DFT (PBE) run on tetragonal Zr2SnHfO8 (I-42m) finished: mean atomic volume = 11.6 Å^3/atom
DFT (PBEsol) run on δ′-niobium nitride, -3% equibiaxial strain in (10-10) finished: mean atomic volume = 10.0 Å^3/atom; vs experiment: unstrained NbN (P63/mmc): volume = 10.55 Å³/atom (diffraction)
GFN1-xTB (tight binding) run on Ga3AlP4 (Pmm2) finished: mean atomic volume = 22.2 Å^3/atom
DFT (PBE) run on rhombohedral ScInGa2O6 (R3), -0.75% equibiaxial strain in (0001) finished: mean atomic volume = 11.2 Å^3/atom
DFT (PBEsol) run on hexagonal germanium telluride (P63/mmc) finished: mean atomic volume = 32.3 Å^3/atom; vs experiment: GeTe (Fm-3m): volume = 27.16 Å³/atom (diffraction)
DFT (PBE) run on antiperovskite Fe3RhN, +1% equibiaxial strain in (001) finished: mean atomic volume = 11.5 Å^3/atom
DFT (PBEsol) run on tetragonal yttrium tantalate (P-4m2), under 6 GPa pressure finished: mean atomic volume = 10.9 Å^3/atom; vs experiment: YTaO4 (P2/c) at ambient pressure: volume = 12.22 Å³/atom (diffraction)
MACE-MPA-0 (machine-learned potential) run on YLuTa2O8 (P2), -3% uniaxial strain along [100] finished: mean atomic volume = 12.8 Å^3/atom
DFT (PBEsol) run on rhombohedral Y3Sc3InN7 (R3m) finished: mean atomic volume = 12.7 Å^3/atom
DFT (PBEsol) run on Cd2Os2O7 (Fd-3m) finished: mean atomic volume = 11.9 Å^3/atom
PET-OMat-S (machine-learned potential) run on orthorhombic TaVN2 (Imm2) finished: mean atomic volume = 9.9 Å^3/atom
DFT (PBEsol) run on Co4InBi (P-6m2), at 3 GPa finished: mean atomic volume = 13.7 Å^3/atom